half-Heusler ScPtSb by DFT-PBEsol -> Voigt-Reuss-Hill Poisson ratio ν$_{VRH}$ 0.297, aggregate compressional wave velocity V$_{P}$ 4.628 km/s, isotropic aggregate V$_{S}$ 2.487 km/s, Debye temperature from elastic constants 299.9 K
Cu$_{2}$RhAg in P3m1 by DFT-r2SCAN -> computed band gap 0.00 eV
Sr2PdS3 in Immm by DFT (LDA) (remark: doubtful: it includes the strain energy of another functional's geometry) -> ΔE$_{f}$ -1.60 eV per atom
α-zirconium by PET-OMAD-S (machine-learned potential) -> elastic stiffness c44 25.13 GPa, Voigt-Reuss-Hill Poisson ratio ν$_{VRH}$ 0.352, aggregate compressional wave velocity V$_{P}$ 4.319 km/s, isotropic aggregate V$_{S}$ 2.064 km/s, Debye temperature from elastic constants 244.9 K [lab value: C44 = 32.07 GPa (single crystal, 300 K), Poisson's ratio = 0.33 (298 K, crystal bar), longitudinal speed of sound = 4.65 km/s (polycrystal, 293 K), transverse speed of sound = 2.25 km/s (polycrystal, 293 K), Debye temperature = 290 K (compiled low-temperature limit)]
Zn2TeS in P-4m2 by PET-MAD-S 1.6 (machine-learned potential) -> V/N 23.8 Å3/atom
matlockite-type BaFBr in P4/nmm by DFT-PBEsol -> G$_{Hill}$ 19.24 GPa, VRH-averaged elastic modulus E 50.29 GPa, elastic stiffness c11 70.88 GPa, elastic stiffness c12 27.14 GPa, elastic stiffness c13 34.82 GPa [lab value: C11 = 71.3 GPa (sound velocities), C12 = 25 GPa (sound velocities), C13 = 34.3 GPa (sound velocities)]
dilithium oxide (Li$_{2}$O) in Fm$\bar{3}$m, at 5 GPa by DFT (LDA) -> directionally averaged hole effective mass (harmonic mean) 1.349 m_0
ScAu in Pm-3m by SCAN -> V/N 19.0 Å3/atom [lab value: volume = 19.14 Å³/atom (diffraction)]
vacancy-ordered double perovskite Rb2PtCl6 in Fm-3m by DFT-PBE (remark: doubtful: it includes the strain energy of another functional's geometry) -> ΔE$_{f}$ -1.27 eV per atom [lab value: formation enthalpy = -1245.6 kJ/mol (298 K)]
TiRu$_{2}$Al in P4/mmm by DFT-r2SCAN -> intrinsic resistivity at 300 K 10.5 micro-ohm cm
TiPdGe in F-43m by DFT (LDA) -> m$_{e}$* 1.14 m_0
Mo$_{3}$Al in Pm$\bar{3}$m by vdW-DF2 (remark: without LO-TO splitting) -> highest optical phonon frequency at Γ 305 cm⁻¹
HfZr$_{2}$CN$_{2}$ in P3m1 by PET-MAD-S 1.6 (machine-learned potential) -> elastic stiffness c44 170.8 GPa, Voigt-Reuss-Hill Poisson ratio ν$_{VRH}$ 0.215, aggregate compressional wave velocity V$_{P}$ 6.700 km/s, isotropic aggregate V$_{S}$ 4.037 km/s, Debye temperature from elastic constants 575.8 K
cassiterite (tin(IV) oxide), started as Pnnm by rev-vdW-DF2 -> V/N 12.7 Å3/atom [lab value: volume = 11.97 Å³/atom (diffraction)]
AgNiSn$_{2}$ in P$\bar{3}$m1 by DFT-PBEsol -> wavenumber of the lowest-lying optical phonon at the Brillouin zone centre (negative if imaginary) 105.0 cm⁻¹, basal-plane ρ$_{e}$-ph at 300 K 7.186 micro-ohm cm, phonon-induced electrical resistivity in the c direction at 300 K 17.50 micro-ohm cm, electron-phonon mass enhancement parameter λ 0.319, electronic MFP λ$_{e}$ (T = 300 K) 12.85 nm
fluorite-type scandium(II) hydride by DFT-PBEsol -> V/N 8.8 Å3/atom [lab value: volume = 9.12 Å³/atom (diffraction)]
GaAl3N4 in I-42m, -1.5% biaxial strain in the (100) plane by DFT-PBEsol -> c-axis length 8.679 Å, ρ 4.070 g/cc, average distance from each atom to its closest neighbor 1.891 Å, minimum first-shell distance around N 1.882 Å, longest center-to-vertex distance in the N coordination polyhedron 1.944 Å, lattice strain perpendicular to the (100) planes 1.590 %
B2NP in I-42d, +1.5% biaxial strain in the (110) plane, other dimensions held by GLLB-SC -> computed lowest direct bandgap 3.562 eV
Sn$_{2}$Si in I4$_{1}$/amd by PET-OMAD-S (machine-learned potential) -> elastic stiffness c44 15.30 GPa, highest Γ-point phonon frequency of the simulation cell 227.2 cm⁻¹, mixing energy relative to Sn and Si in the I41/amd structure 102.2 meV atom⁻¹, Voigt-Reuss-Hill Poisson ratio ν$_{VRH}$ 0.333, aggregate compressional wave velocity V$_{P}$ 3.902 km/s, isotropic aggregate V$_{S}$ 1.953 km/s
rock-salt BaS in Fm-3m, +0.8% biaxial strain in the (001) plane by DFT-r2SCAN -> computed lowest direct bandgap 2.639 eV [lab value: unstrained BaS (NaCl structure, Fm-3m): smallest direct gap = 3.94 eV (2 K, at X)]
Au$_{2}$Bi in Fd$\bar{3}$m by DFT-PBEsol -> V/N 20.9 Å3/atom [lab value: volume = 20.87 Å³/atom (diffraction)]
c-boron monophosphide by DFT-HSE06 -> computed band gap 1.98 eV [lab value: band gap = 2.0 eV (adamantine, 300 K)]
rutile-type silicon(IV) oxide by BKS (force field) -> V/N 7.6 Å3/atom [lab value: volume = 7.75 Å³/atom (diffraction)]
chalcopyrite silver gallium disulfide in I$\bar{4}$2d by DFT-PBEsol -> directionally averaged hole effective mass (harmonic mean) 0.350 m_0, G$_{Hill}$ 21.90 GPa, VRH-averaged elastic modulus E 59.69 GPa, elastic stiffness c11 94.18 GPa, elastic stiffness c12 65.12 GPa, elastic stiffness c13 62.64 GPa [lab value: shear modulus = 19 GPa, Young's modulus = 52 GPa, C11 = 87.9 GPa (tetragonal, single crystal, 298 K), C12 = 58.4 GPa (tetragonal, single crystal, 298 K), C13 = 59.2 GPa (chalcopyrite, Brillouin scattering)]